DFT results

| Formula | Symmetry | Case | Theory | Volume [Å³ per atom] | measured |
|---|---|---|---|---|---|
| rhombohedral InAl3P2As2 | No. 160 | at p = 6 GPa | PET-OMat-S+D3(BJ) (machine-learned potential) | 21.2 | - |
| tetragonal PdRh2 | No. 139 | - | r2SCAN | 14.1 | - |
| rhombohedral NaAgGa2O4 | No. 166 | (1,1) superlattice | AM05 | 12.3 | - |
| rhombohedral CdHgS2 | No. 160 | - | SCAN+rVV10 | 25.2 | - |
| monoclinic ZnCdSn2P2As2 | No. 5 | +2% uniaxial deformation along [001] | r2SCAN | 25.5 | - |
| orthorhombic B4P3Sb | No. 38 | - | PET-MAD-S 1.6 (machine-learned potential) | 13.1 | - |
| tetragonal strontium chloride | No. 136 | - | HSE06 | 33.9 | SrCl2 (Fm-3m): volume = 28.30 Å³/atom (diffraction) |
| tetragonal InGaAsP | No. 115 | - | HSE06 | 24.3 | - |
| orthorhombic SrAg2GaGe | No. 44 | - | PBEsol | 21.1 | - |
| CsAsSTe | R3m | - | LDA | 28.9 | - |
| monoclinic SiSSe | No. 12 | -4.5% equibiaxial strain in (001) | HSE06+D3 | 25.9 | - |
| Ga4C3 | R-3m | -0.8% biaxial strain in the (0001) plane | r2SCAN | 12.2 | - |
| monoclinic GeSn4C | No. 8 | - | PBEsol | 25.4 | - |
| Ga2SiS | I-42d | +1% uniaxial strain along [100] | r²SCAN-L | 21.7 | - |
| orthorhombic Cs2SnBrCl3I2 | No. 42 | - | PBEsol | 35.9 | - |
| Hf2Co4AgAu | I4/mmm | - | MS-B86bl | 14.0 | - |
| monoclinic Sn2Bi2Te4S | No. 8 | - | LDA | 31.8 | - |
| orthorhombic lanthanum tantalate | - | - | SevenNet-l3i5 (machine-learned potential) | 14.0 | volume = 13.63 Å³/atom (diffraction) |
| triclinic Cs2Zn3Zr2S8 | No. 2 | - | PBEsol | 26.3 | - |
| half-Heusler ZrRuTe | - | +2.4% uniaxial deformation along [111] | WC | 20.9 | - |
| rhombohedral SrClBr | No. 166 | +0.5% equibiaxial strain in (11-20) | r2SCAN | 31.4 | - |
| MgCd7SSe7 | P3m1 | - | HSE06 | 28.2 | - |
| ZnIn2GeN4 | I-42m | - | HISS | 13.1 | - |
| trigonal In2Al2AsBi3 | No. 156 | - | LDA | 31.3 | - |